Simulation summary

Q: What does SG4 give for Ba4AuGa (space group P4/mmm)?
A: The mean atomic volume is 40.4 Å3/atom.

Task: estimate the LDA result for ZrSn2S4Se2 (space group Cm, #8) (+0.75% biaxial strain in the (010) plane).
Answer: mean atomic volume 23.1 Å3/atom

Task: estimate the HSE06 result for Sc3As2S (space group Immm, #71) (at 20 GPa).
Answer: mean atomic volume 16.7 Å3/atom

Task: estimate the r2SCAN result for Rb2SeCl4I2 (space group I4/mmm, #139).
Answer: mean atomic volume 33.5 Å3/atom

Q: What does LDA give for AgInTeSe (space group I2_12_12_1, #24)?
A: The mean atomic volume is 28.9 Å3/atom.

Task: estimate the MACE-MPA-0 (machine-learned potential) result for SrZnSbH (space group P3m1, #156).
Answer: mean atomic volume 21.3 Å3/atom

Task: estimate the PBEsol result for ZnLa2N2 (space group I4/mmm).
Answer: mean atomic volume 17.5 Å3/atom

Task: estimate the LDA result for ScHfP2 (space group R-3m).
Answer: mean atomic volume 17.3 Å3/atom

Q: What does rigid-ion Morse (force field) give for titanium orthosilicate (space group Cmmm, #65)?
A: The mean atomic volume is 9.4 Å3/atom.

Q: What does HSE06 give for VCu5 (space group Cmmm) (remark: not the ground state; doubtful: the cell isn't fully relaxed)?
A: The mean atomic volume is 12.8 Å3/atom.

Q: What does HSE06 give for Cu2MgSiS3Te (space group Cm, #8)?
A: The mean atomic volume is 20.9 Å3/atom.

Task: estimate the MS-PBEl result for NbNi (space group P4/nmm, #129).
Answer: mean atomic volume 14.3 Å3/atom

Task: estimate the GFN1-xTB (tight binding) result for SC16 gallium arsenide.
Answer: mean atomic volume 22.1 Å3/atom
Experiment gives GaAs (F-43m) a volume of 22.59 Å³/atom (diffraction).

Q: What does SevenNet-l3i5+D3(BJ) (machine-learned potential) give for LiZnPO4 (space group I-4)?
A: The mean atomic volume is 11.9 Å3/atom.
Measurements on LiZnPO4 (Cc) find a volume of 11.97 Å³/atom (diffraction).

Task: estimate the PBEsol result for BaLaRh2Ge2 (space group P4mm, #99).
Answer: mean atomic volume 22.9 Å3/atom

Q: What does r²SCAN-L give for HfSi2GeO8 (space group Cmm2, #35) (at 1.5 GPa)?
A: The mean atomic volume is 9.3 Å3/atom.

Task: estimate the r²SCAN+rVV10 result for Sr2SnSiO6 (space group P21).
Answer: mean atomic volume 15.1 Å3/atom

Task: estimate the r²SCAN+D3(BJ)-ATM result for CuCdAlSe3 (space group Cm, #8).
Answer: mean atomic volume 23.5 Å3/atom

Q: What does r2SCAN give for Ag2GeS3 (space group Cmc2_1, #36)?
A: The mean atomic volume is 22.4 Å3/atom.
In the lab, it shows a volume of 22.06 Å³/atom (diffraction).

Task: estimate the rMS-RPBEl result for PtAg3 (space group Pm-3m, #221).
Answer: mean atomic volume 16.5 Å3/atom

Task: estimate the r2SCAN result for cadmium selenide (space group R3m, #160).
Answer: mean atomic volume 28.9 Å3/atom
In experiments on CdSe (P63mc), the volume is 28.05 Å³/atom (diffraction).

Task: estimate the vdW-DF result for Hf3TiO8 (space group C2/m) (-1.6% biaxial strain in the (001) plane).
Answer: mean atomic volume 12.3 Å3/atom

Q: What does HSE06 give for CuAl2-type iron digermanide (remark: doubtful)?
A: The mean atomic volume is 15.0 Å3/atom.

Task: estimate the r2SCAN result for RuO2 (space group Pa-3).
Answer: mean atomic volume 9.4 Å3/atom
In experiments on RuO2 (P42/mnm), the volume is 10.46 Å³/atom (diffraction).

Q: What does r²SCAN+D3(BJ) give for BaGaSi (space group P-6m2, #187)?
A: The mean atomic volume is 26.3 Å3/atom.

Q: What does r2SCAN give for Cd2Zn2SeTe3 (space group R3m, #160)?
A: The mean atomic volume is 30.3 Å3/atom.

Task: estimate the HSE12s result for ReSi (space group P213).
Answer: mean atomic volume 13.3 Å3/atom
Measurements on ReSi (P213) find a volume of 13.61 Å³/atom (diffraction).

Q: What does r2SCAN give for Y4In3GaSe2 (space group Pm, #6) (+1.6% uniaxial strain along [010])?
A: The mean atomic volume is 25.2 Å3/atom.

Task: estimate the HSE06 result for Ag4Zn2Ge (space group Cmmm, #65).
Answer: mean atomic volume 17.7 Å3/atom

Q: What does PET-OMat-S (machine-learned potential) give for CGe2Si5 (space group P3m1, #156)?
A: The mean atomic volume is 18.8 Å3/atom.

Task: estimate the MACE-MPA-0 (machine-learned potential) result for Ga2AlB2P5 (space group Cm).
Answer: mean atomic volume 16.8 Å3/atom

Task: estimate the r2SCAN result for Ca4Cu3AuGa2 (space group Cm, #8) (-1% biaxial strain in the (001) plane).
Answer: mean atomic volume 20.8 Å3/atom